Simulation summary

| Compound | Symmetry | System | Theory | Remark | Result | experiment |
|---|---|---|---|---|---|---|
| Mg2VI6 | C2/m | - | r2SCAN+D3(BJ) | - | lattice constant a 18.14 Å; unit cell dimension b 4.129 Å; cell length c 8.371 Å; ρ_calc 4.708 g/cm³; average nearest-neighbor distance 2.881 Å; ∠(a, c) of the conventional cell 104.4 degrees | - |
| GaSiO3 | P-31m | - | HSE06 hybrid DFT | - | lattice constant a 4.653 Å; cell length c 6.105 Å; ρ_calc 4.230 g/cm³; average nearest-neighbor distance 1.800 Å; mean bond length at the Ga site for 3-fold coordination 1.911 Å | - |
| La2Ir3CuAl4 | C222 | - | r2SCAN meta-GGA | - | lattice constant a 5.983 Å; unit cell dimension b 5.984 Å; cell length c 10.52 Å | - |
| Zr4FeNi | I422 | Cu substitutional on Fe (Cu_Fe), 1 in every 4 substituted | r2SCAN meta-GGA | - | lattice constant a 6.384 Å; cell length c 5.446 Å; ⟨dNN⟩ (dopant site, 10-fold coordination) 2.775 Å; volume change per atom -0.369 % | - |
| FeGa2Al6 | - | (10-10)-oriented film, thickness: approx. 12 Å, indexing: ordered cell | DFT (PBEsol) | - | lattice constant a 3.265 Å; unit cell dimension b 7.001 Å; average nearest-neighbor distance 2.518 Å; vertical distance between the top and bottom atoms 10.47 Å | - |
| Co2Pt2Ni3 | I4/mmm | - | r2SCAN meta-GGA | - | lattice constant a 2.645 Å; cell length c 24.29 Å; ρ_calc 13.37 g/cm³; average nearest-neighbor distance 2.490 Å; shortest interatomic distance d_min 2.429 Å | - |
| Na5HCl4 | I4/mmm | - | HSE06 hybrid DFT | - | lattice constant a 3.945 Å; cell length c 27.53 Å; ρ_calc 1.998 g/cm³; average nearest-neighbor distance 2.668 Å; shortest interatomic distance d_min 2.515 Å | - |
| TiCl3 (titanium trichloride) | C2/c | - | r2SCAN+D3(BJ) | - | lattice constant a 5.948 Å; unit cell dimension b 10.38 Å; cell length c 11.76 Å; ρ_calc 2.821 g/cm³; average nearest-neighbor distance 2.381 Å; ∠(a, c) of the conventional cell 90.10 degrees | a = 6.064, b = 10.57, c = 11.71 Å (X-ray diffraction, on the paper's own axes); TiCl3 (hexagonal): density 2.64 g/cm³ (298 K) |
| Hf2S3Se | P3m1 | As substituting for S (site 1 of 3), 1 in 12 | r2SCAN+D3(BJ) | - | lattice constant a 3.658 Å; cell length c 11.75 Å; ⟨dNN⟩ (dopant site, 3-fold coordination) 2.658 Å; volume change per atom -0.882 % | - |
| Ba2Au | I4/mcm | - | r2SCAN meta-GGA | - | lattice constant a 7.970 Å; cell length c 7.761 Å; ρ_calc 6.354 g/cm³; average nearest-neighbor distance 3.464 Å; shortest interatomic distance d_min 3.464 Å | - |
| CsCo3O6 | C2/m | - | r2SCAN meta-GGA | - | lattice constant a 4.836 Å; unit cell dimension b 8.374 Å; cell length c 7.219 Å | - |
| cotunnite HfO2 | Pnma | Gd substituting for Hf, 25% Gd | DFT (PBEsol) | - | lattice constant a 5.689 Å; unit cell dimension b 3.370 Å; cell length c 6.563 Å; ⟨dNN⟩ (dopant site, 9-fold coordination) 2.390 Å; volume change per atom 7.001 % | - |
| huntite-type LaFe3B4O12 | - | S substitutional on O (S_O) (site 3 of 3), 4.17% S doping | HSE06 hybrid DFT | not the ground state | lattice constant a 9.624 Å; cell length c 7.807 Å; ⟨dNN⟩ at the dopant site 1.788 Å; volume change per atom 2.865 % | - |
| full-Heusler MnCo2Sb | - | - | r2SCAN meta-GGA | - | lattice constant a 5.975 Å; ρ_calc 9.170 g/cm³; average nearest-neighbor distance 2.587 Å; mean bond length at the Sb site for 8-fold coordination 2.587 Å | - |
| Ca2N2I | C2/c | - | r2SCAN meta-GGA | - | lattice constant a 15.00 Å; unit cell dimension b 4.092 Å; cell length c 6.687 Å; ρ_calc 3.883 g/cm³; average nearest-neighbor distance 2.075 Å; ∠(a, c) of the conventional cell 101.5 degrees | - |
| CaRu2BGe2 | P4/mmm | - | r2SCAN meta-GGA | - | lattice constant a 4.148 Å; cell length c 5.508 Å | - |